bismuth oxide in C2/c, no. 15; the learned potential PET-MAD, at its own relaxed structure and not DFT's; volume in a learned potential, at its own relaxed structure: 18.03 Å³ per atom; formation energy in a learned potential, at its own relaxed structures: -1.256 eV per atom; energy above rivals in a learned potential, at its own relaxed structures: 28 meV per atom; vs experiment: Bi2O3 (P-421c): volume 16.88 Å³/atom (diffraction); Bi2O3 (P21/c): formation enthalpy -137.1 kcal/mol (291 K)
Ba2Au3NbS6 in R-3; the learned potential PET-MAD, at its own relaxed structure and not DFT's; volume in a learned potential, at its own relaxed structure: 26.18 Å³ per atom; formation energy in a learned potential, at its own relaxed structures: -1.137 eV per atom; energy above rivals in a learned potential, at its own relaxed structures: 82 meV per atom
LuPd2 in I-42d; the learned potential PET-MAD, at its own relaxed structure and not DFT's; volume in a learned potential, at its own relaxed structure: 18.26 Å³ per atom; formation energy in a learned potential, at its own relaxed structures: -0.815 eV per atom; energy above rivals in a learned potential, at its own relaxed structures: 158 meV per atom
ZnNi2ZrO5 in Cm; the learned potential PET-OMATPES, at its own relaxed structure and not DFT's; volume in a learned potential, at its own relaxed structure: 10.85 Å³ per atom; formation energy in a learned potential, at its own relaxed structures: -1.960 eV per atom; energy above rivals in a learned potential, at its own relaxed structures: 131 meV per atom